Q: What does HSEsol give for SnZnCdO4 in Pmc2_1?
A: The computed band gap Eg is 1.95 eV.

Task: estimate the DFT (PBEsol) result for a (10-10) film of TaMo3N4 (about 7 Å thick, with C for the outermost N).
Answer: vacuum work function 4.83 eV

Task: estimate the DFT (PBE) result for neutral V(Cu) in CuAl2 in P-3m1 (in the copper-rich limit, using a cell of 27 atoms).
Answer: defect formation enthalpy ΔHf 0.81 eV

Q: What does DFT (PBE) give for wurtzite GaP in P6_3mc?
A: The unit cell dimension a is 3.880 Å, the cell length c is 6.393 Å, the crystallographic density Dx is 4.013 g cm⁻³, the average distance from each atom to its closest neighbor is 2.380 Å and the average distance from Ga to its 4 nearest neighbors is 2.383 Å.
Experiment gives GaP (F-43m) a density of 4.129 g/cm³ (300 K). Experiment gives GaP (P63mc) a = 3.842, c = 6.335 Å (nanostructure, synchrotron X-ray diffraction).

Task: estimate the revPBE result for AlGaPSb in R3m (remark: doubtful).
Answer: electronic DOS in a window of about ±0.2 eV centered on the Fermi energy 0.027 states/eV per atom

Task: estimate the r2SCAN meta-GGA result for the (11-20) surface of KSrCO3F in P-6m2 (10.5 Å film).
Answer: average distance from each atom to its closest neighbor 1.822 Å, film thickness t from the outermost nuclear positions 9.954 Å and separation of the closest pair of atoms 1.261 Å

Q: What does rVV10 give for the Al3InCu2 (110) surface in Fmm2 (8.6 Å thick film)?
A: The vacuum work function is 4.34 eV.

Q: What does DFT-LDA give for TaS2 in R-3m?
A: The electronic DOS in a window of about ±0.2 eV centered on the Fermi energy is 0.483 states/eV per atom.

Q: What does r2SCAN meta-GGA give for Hf(Ti) (site 1 of 2) in W3Ti3C5 in Cm (1 of 9 replaced) (remark: doubtful: it includes the strain energy of another functional's geometry)?
A: The substitution energy is 0.28 eV.

Task: estimate the DFT (PBEsol) result for rock-salt NbC in Fm-3m.
Answer: atomic volume 11.0 A^3/atom
Experimentally, it has a volume of 11.16 Å³/atom (diffraction).

Task: estimate the r2SCAN meta-GGA result for the (110) surface of Ru2FePb in Fm-3m (6.6 Å film) (remark: doubtful).
Answer: surface energy γ 1.58 J m⁻²

Task: estimate the PBE+D3(BJ) result for an isolated sheet of SnS2.
Answer: ionization potential (IP) 6.66 eV